Calculated properties

CdBe3S3Se [Pmm2], -3% uniaxial strain along [100] | r2SCAN meta-GGA | volume 17.2 Å³/atom
Si₃Ge₅ [P4̄3m, no. 215] | r2SCAN meta-GGA | volume 21.7 Å³/atom
B8 magnesium oxide | PET-OMat-S (machine-learned potential) | volume 9.9 Å³/atom [experiment: MgO (Fm-3m): volume = 9.34 Å³/atom (diffraction)]
VTl₃Se₄ [I4̄3m, no. 217], +3% equibiaxial strain in (111) | r2SCAN meta-GGA | lowest optical phonon at the zone centre (negative if imaginary) 27.65 cm⁻¹ | mean electronic relative permittivity 7.899 | long-wavelength refractive index (mean over directions) 2.810
InAlLa₆C₂ [Fm3̄m, no. 225] | TPSS | density of states within about 0.4 eV of the Fermi level 0.787 states/eV per atom
ZrKCs₂OCl₅ [I4mm, no. 107] | GW (G0W0 from HSE06) | theoretical smallest direct gap 6.975 eV
zinc sulfide [P3m1, no. 156], +1% equibiaxial strain in (101̄0) | r2SCAN meta-GGA (remark: without LO-TO splitting) | highest zone-center phonon 337 cm-1 [experiment: unstrained ZnS (F-43m): highest zone-centre phonon = 277 cm⁻¹ (Raman scattering at room temperature)]
GeSi5C6 [P3m1] | r2SCAN+D3(BJ) | theoretical band gap 2.04 eV
ytterbium oxyselenide [P3̄m1, no. 164] | r2SCAN meta-GGA | formation energy -2.85 eV/atom
PbZnSeTe [R3m] | HSE06 hybrid DFT | electron effective mass 0.54 m_e
BiLaO₂Br₂ [P4mm, no. 99] | r2SCAN meta-GGA | formation energy -2.34 eV/atom
V3Cr2W7 [Immm] | SevenNet-0 (machine-learned potential) | formation energy -0.19 eV/atom
CaPb₃Te₄ [Cmmm, no. 65] | BEEF-vdW | formation energy -0.73 eV/atom
MnPb₂TeO₆ [Fm3̄m, no. 225] | PBEsol+U (remark: not the ground state) | volume 13.1 Å³/atom
LiHF [C2/m, no. 12] | PBEsol+D4 | theoretical band gap 7.18 eV
AlB2-type vanadium diboride, -1.5% uniaxial strain parallel to [0001] | rSCAN | theoretical band gap 0.00 eV [experiment: unstrained VB2 (P6/mmm): band gap = 0 eV (a metal, no gap)]
AlInS₃ [R32, no. 155] | PET-OMAD-S (machine-learned potential) | formation energy -0.81 eV/atom
C15 Cr₂Ti, +1% uniaxial strain parallel to [111] | AM05 | density of states within about 0.2 eV of the Fermi level 0.545 states/eV per atom
AgAuBaGe₂ [I4̄m2, no. 119] | LAK | density of states within about 0.2 eV of the Fermi level 0.371 states/eV per atom
Sc₃MgO [Pmmm, no. 47] | SevenNet-l3i5 (machine-learned potential) (remark: doubtful: it relaxed to a cell whose proportions differ from the given one's by over 8%) | bulk modulus 74 GPa
GaAl₂Ag₃Au₃Y₃ [Imm2, no. 44], +1.2% uniaxial strain parallel to [001] | HSE06 hybrid DFT | theoretical band gap 0.00 eV
ZnSc₆GeN₈ [P4̄2m, no. 111] | DFT (PBEsol) | shear modulus (Hill average) 43.13 GPa | Young's modulus (Hill average) 118.0 GPa | elastic constant C11 186.4 GPa | elastic constant C12 130.3 GPa | elastic constant C13 133.5 GPa
C₄S₆ [P2₁/c, no. 14] | HSE06+D3(BJ) | theoretical smallest direct gap 2.355 eV
antifluorite sodium selenide | PET-OMAD-S (machine-learned potential) | bulk modulus 23 GPa
CdPt5P [P4/mmm] | r2SCAN meta-GGA | density 16.90 g/cm³ | mean distance to the nearest neighbour 2.531 Å | lattice constant a 3.935 Å | lattice constant c 7.101 Å | mean distance from the Cd site to its 12 nearest neighbours 2.857 Å
tin carbide [P4₂/mnm, no. 136] | GAM | volume 17.3 Å³/atom
GeGaSbS [P3m1, no. 156] | HSE06+D3(BJ) | highest zone-centre vibration of the computed cell 314.7 cm⁻¹
tetragonal potassium niobate | DFT-LDA | lowest optical phonon at the zone centre (negative if imaginary) -88.76 cm⁻¹ | mean electronic relative permittivity 6.007 | long-wavelength refractive index (mean over directions) 2.451 | birefringence (extraordinary less ordinary index) -0.138 [experiment: KNbO3 (Amm2): electronic permittivity = 4.5 (single crystal, at 1060 nm, square of refractive index at 1.06 um), refractive index = 2.2 (single crystal, at 633 nm), size of the birefringence = 0.1478 (single crystal)]
Ga₄Te₃Se [P3m1, no. 156] | HSE06+D3 (remark: without LO-TO splitting) | highest zone-center phonon 294 cm-1
Ga₂B₂N₂SbAs [Cm, no. 8] | PET-OMat-S (machine-learned potential) | transverse speed of sound in a polycrystal 3.596 km/s | elastic Debye temperature 488.3 K
RuKCs₂H₆ [Fm3̄m, no. 225] | DFT (PBEsol) | volume 17.0 Å³/atom
Mg2ScCu [I4/mmm] | DFT (PBEsol) (remark: without LO-TO splitting) | highest zone-center phonon 261 cm-1